First-principles data

Task: estimate the r²SCAN+U result for CoFeO2(OH)2 (P21/c).
Answer: modulus of rigidity 115 GPa and E-modulus 286 GPa

Q: What does r2SCAN give for Co₂Hf₃IrSn₃ (P6̄2m)?
A: The modulus of rigidity is 78 GPa and the E-modulus is 200 GPa.

Q: What does r2SCAN give for Os (P6₃/mmc)?
A: The modulus of rigidity is 280 GPa and the E-modulus is 691 GPa.
Experimentally, it has a shear modulus of 275.2 GPa (single crystal, Hill average of measured single-crystal constants) and a Young's modulus of 620 GPa (hexagonal, 298 K).

Q: What does r²SCAN+rVV10 give for H₆LaTh₂ (P3̄m1)?
A: The modulus of rigidity is 32 GPa and the E-modulus is 85 GPa.

Q: What does r2SCAN give for MgNbO3F (Pc)?
A: The modulus of rigidity is 64.2 GPa and the E-modulus is 165 GPa.

Q: What does r²SCAN+rVV10 give for C₂HfN₄ (P2/m)?
A: The modulus of rigidity is 31 GPa and the E-modulus is 79 GPa.

Task: estimate the r2SCAN result for YNiCu4 (P-6m2).
Answer: modulus of rigidity 54.8 GPa and E-modulus 144 GPa

Task: estimate the r2SCAN result for Cl₄Li₂Zn (Fd3̄m).
Answer: modulus of rigidity 17.6 GPa and E-modulus 45 GPa

Q: What does r2SCAN give for AgPt₃Zn₄ (I4/mmm)?
A: The modulus of rigidity is 63 GPa and the E-modulus is 170 GPa.

Task: estimate the r2SCAN result for Ac₂O₆Ra₃ (P3̄m1).
Answer: modulus of rigidity 31.4 GPa and E-modulus 83.6 GPa

Task: estimate the PBE result for LiTi2S4 (Fd-3m).
Answer: modulus of rigidity 24 GPa and E-modulus 63 GPa

Task: estimate the r²SCAN+U result for Ba₂LuO₆W (I4/mmm).
Answer: modulus of rigidity 79 GPa and E-modulus 204 GPa